Calculated properties

We ran hybrid DFT (HSE06) on brookite titanium dioxide [Pbca, no. 61] (sheared by +5.4% between the [010] and [001] axes) and found that its calculated energy band gap is 3.91 eV. In the lab, unstrained TiO2 (brookite, Pbca) shows a band gap of 3.2 eV (approximate).
We ran DFT-PBE on wurtzite cadmium selenide [P63mc, no. 186] and found that its calculated energy band gap is 0.65 eV. Experimentally, it has a band gap of 1.74 eV (300 K).
When ZrTi2N3 [P-3m1, no. 164] (ordered P-3m1 structure with 17% unlike-atom pairs) is calculated with vdW-DF-cx, the calculated energy band gap is 0.00 eV.
When Ga2AlP3 [P3m1, no. 156] is calculated with DFT (r2SCAN), the calculated energy band gap is 1.85 eV.
When YNbO4 (yttrium niobate) [P-4m2, no. 115] is calculated with GW (G₀W₀@PBE), the calculated energy band gap is 2.78 eV. Experiment gives YNbO4 (C2/c) an optical gap of 4.3 eV (luminescence excitation spectrum).
When LaAl2BiO6 [R32, no. 155] is calculated with DFT-PBE, the calculated energy band gap is 2.69 eV.
When CrSe2 (chromium diselenide) [Fd-3m, no. 227] is calculated with DFT-PBE, the calculated energy band gap is 0.00 eV. In the lab, CrSe2 (1H (trigonal prismatic) monolayer, P63/mmc) shows a band gap of 0.75 eV (monolayer, film, nanostructure, scanning tunneling spectroscopy).
We ran DFT-PBEsol on ordered In0.25Ga0.5Al0.25Sb [R3m, no. 160] (uniaxially strained by -1.5% along [0001]) and found that its calculated energy band gap is 0.00 eV.
We ran DFT-PBE on ScAlN2 [Cm] (-1.5% biaxial strain in the (010) plane) and found that its calculated energy band gap is 3.22 eV.
We ran DFT-PBEsol on a free-standing 2D crystal of LiBr (lithium bromide) (in-plane ε_xx = ε_yy = +1.6%) and found that its calculated energy band gap is 5.21 eV.
We ran PBEsol0 on WS2 [P63/mmc] (+1.6% biaxial strain in the (0001) plane) and found that its calculated energy band gap is 2.03 eV. In experiments on unstrained WS2 (2H, P63/mmc), the band gap is 1.35 eV.
We ran DFT-PBE on ZnSiO3 (zinc metasilicate) [R32, no. 155] (ε_biax = +1% in the (0001) plane) and found that its calculated energy band gap is 2.82 eV.